Simulation summary

GGA-PBEsol run on MoN8Nb7 [Pmmm] finished: volume = 10 Å³/atom
GGA-PBE run on rutile O2Ti [P42/mnm], (001)-plane biaxial strain: +0.75% finished: volume = 11 Å³/atom [experimental value: unstrained O2Ti (P42/mnm): volume 10.41 Å³/atom (diffraction)]
GGA-PBE run on L11 PdPt, (0001)-plane biaxial strain: -2% finished: volume = 15 Å³/atom
PET-OMat-S (machine-learned potential) run on Ta6W [Fmmm] finished: volume = 18 Å³/atom
rVV10+SOC run on ThGa [R-3m] (remark: doubtful: it relaxed to a cell whose proportions differ from the given one's by over 8%) finished: volume = 28 Å³/atom [experimental value: ThGa (Pnma): volume 25.58 Å³/atom (diffraction)]
r²SCAN run on ordered Sn0.5Ge0.25Si0.25O2 [Pmmm] finished: volume = 10 Å³/atom
MACE-MPA-0 (machine-learned potential) run on Al2Ru [I4/mmm], (001)-plane biaxial strain: +0.5% finished: volume = 14 Å³/atom
GGA-PBEsol run on ordered Hf0.5Zr0.5Si0.5Ge0.5 [Pm] finished: volume = 17 Å³/atom
GGA-PBE run on Nb4Ru8TaTi3 [P4mm], (100)-plane biaxial strain: -0.5% finished: volume = 15 Å³/atom
LDA run on Al3AsN4 [P-43m] finished: volume = 11 Å³/atom
GGA-PBEsol run on WNb2 [P-3m1] finished: volume = 17 Å³/atom
rev-vdW-DF2 run on Ge2Sc2Te5 [P-3m1] finished: volume = 29 Å³/atom
GGA-PBE run on AlN7Sc6 [C2/m] finished: volume = 11 Å³/atom
PET-OMAD-S (machine-learned potential) run on ordered Al0.25Ga0.75As [P1], Cm chemical order, 42% hetero-pairs finished: volume = 23 Å³/atom
GGA-PBE run on HfMoN2 [P-6m2], (11-20)-plane biaxial strain: +2.4% finished: volume = 11 Å³/atom
GGA-PBE run on akimotoite (MgO3Si) finished: volume = 9 Å³/atom [experimental value: volume 8.75 Å³/atom (diffraction)]
SevenNet-0 (machine-learned potential) run on Mg3MnO6Zn2 [P3m1], P3m1 chemical order, 12% hetero-pairs finished: volume = 13 Å³/atom
GGA-PBE run on LuN3Sc2 [Immm] finished: volume = 12 Å³/atom
EAM (force field) run on Ag2CuAl2 [Immm] (remark: doubtful: it relaxed to a cell whose proportions differ from the given one's by over 8%) finished: volume = 16 Å³/atom
GGA-PBEsol run on tetragonal HfO2, (110)-plane biaxial strain: -1% finished: volume = 11 Å³/atom [experimental value: unstrained HfO2 (P21/c): volume 11.53 Å³/atom (diffraction)]
GGA-PBEsol run on YNbO4 [P-421m] finished: volume = 13 Å³/atom [experimental value: YNbO4 (C2/c): volume 12.22 Å³/atom (diffraction)]
GGA-PBEsol run on ordered PbZr0.5Ti0.5O3 [Amm2], +1% uniaxial deformation along [100] finished: volume = 14 Å³/atom
rVV10 run on Ge2S3Sc2Se2 [P3m1] finished: volume = 23 Å³/atom
r²SCAN run on Al7Au3La [R-3c] finished: volume = 19 Å³/atom